Computed values

Calculations on Au2ClF3 in C2, #5 (ordering with C2 symmetry, 50% of pairs unlike) with rVV10 yield a computed band gap of 0.00 eV.
With r2SCAN+rVV10, we obtain for Ge2O3 in Pnma a computed band gap of 3.32 eV.
With r2SCAN, we obtain for Ga2Se2Te in R3m (on the lattice of Sb2Se2Te) a computed band gap of 0.00 eV.
With HSE06, we obtain for WAlO4 in C2/m, #12 (+1% isotropic strain within the (100) plane) a computed band gap of 2.32 eV.
Calculations on CrSn2 in P6_222, #180 (+1.5% isotropic strain within the (0001) plane) with r2SCAN yield a computed band gap of 0.00 eV.
Experiment gives Gd2Sn2O7 (Fd-3m) a band gap of 4.9 eV (experimental value quoted from Pei et al.). Calculations on pyrochlore Gd2Sn2O7 with r2SCAN yield a computed band gap of 3.49 eV.
Calculations on CaReF6 in R-3, #148 (uniaxial strain ∥ [0001]: -2.4%, transverse dimensions constant) with PBEsol yield a computed band gap of 1.60 eV.
Calculations on CePd2Zn3 in P6/mmm, #191 with PBEsol yield a computed band gap of 0.00 eV.
Calculations on SeO2 in Pmc21 (+0.75% biaxial strain in the (100) plane) with PBE0 yield a computed band gap of 5.93 eV.
Calculations on NaCuMnSe2 in Cm with PBEsol+DMFT yield a computed band gap of 1.32 eV.
When unstrained PdSe2 (layered pentagonal, Pbca) is measured, the band gap is 0.49 eV (300 K, photoconductor spectral response). With HSE06, we obtain for 1T-PdSe2 in P-3m1 (+3.6% shear strain between [0001] and [1-100]) a computed band gap of 0.00 eV.
With r2SCAN+rVV10, we obtain for Zn3Al2S5Se in R3 (+2% biaxial strain in the (0001) plane) a computed band gap of 2.61 eV.
With PBEsol+DMFT, we obtain for MnAuCu in I4mm a computed band gap of 0.00 eV.
With HSE06, we obtain for NiAgPd2Al2 in P3m1 a computed band gap of 0.00 eV.
Calculations on BaCa3S4 in Cmmm, #65 with TPSS yield a computed band gap of 2.27 eV.
With HSE06, we obtain for LaTaO4 in Pbca a computed band gap of 4.14 eV.